Computed values

formula, space group, method, remark, bulk modulus K [GPa], experiment
ZrTiNi2Ge4, P4mm, MACE-MPA-0 (machine-learned potential), -, 118, -
rhombohedral Au3Sr2Ge, "R-3m, no. 166", PBEsol, -, 76, -
orthorhombic Ca2CuO3 (dicalcium cuprate), "Immm, no. 71", r2SCAN, -, 125, -
NaH, Fm-3m, PET-OMAD-S (machine-learned potential), -, 22, bulk modulus = 19 GPa (NaCl)
tetragonal ZnNiSi, "P42/mmc, no. 131", PBEsol, -, 140, -
tetragonal Ag2RuSc3, "P4/mmm, no. 123", HSE06, -, 98, -
orthorhombic V6CN5, "Amm2, no. 38", PBEsol, -, 305, -
tetragonal PtMoZrHf, "P4mm, no. 99", SevenNet-0 (machine-learned potential), -, 176, -
monoclinic SnY2Te4, "C2/m, no. 12", MACE-MPA-0 (machine-learned potential), -, 31, -
Ga2InSb2, P-3m1, PBEsol, -, 43, -
VPd3, Pm-3m, HSE06, not the ground state; doubtful, 163, VPd3 (I4/mmm): bulk modulus = 180.3 GPa (ultrasonic sound velocities at 10 MHz)
rhombohedral Ba4N2FCl, "R-3m, no. 166", PBEsol, -, 49, -
rhombohedral BiZn2SbO6, "R-3, no. 148", PBEsol, -, 140, -
cubic Bi4PtPd3La4, "P-43m, no. 215", PET-OMat-S (machine-learned potential), -, 72, -
monoclinic ordered Ba2Zn0.75Cd0.25, "C2/m, no. 12", PET-MAD-S 1.6 (machine-learned potential), -, 15, -
cubic InCuAuZr, "F-43m, no. 216", PBEsol, -, 138, -
Li2TlGaTe4, I-4, PET-OMat-S (machine-learned potential), -, 24, -
tetragonal CdAgCaSi2, "I-4m2, no. 119", HISS, -, 72, -
cubic GaAlTi6C2, "Fm-3m, no. 225", PBEsol, -, 165, -
tetragonal Al2In2Sc3Zr, "I4mm, no. 107", PET-MAD-S 1.6 (machine-learned potential), -, 72, -
tetragonal Zn2RuSc2, "I4/mmm, no. 139", PET-OMat-S (machine-learned potential), -, 96, -
tetragonal Ti5Ta3, "P4/mmm, no. 123", PBEsol, doubtful: it relaxed to a cell whose proportions differ from the given one's by over 8%, 141, -
MnCr3Al2B4, Cm, PBEsol, -, 245, -
Cu2IrZn, P4/mmm, PBEsol, -, 204, -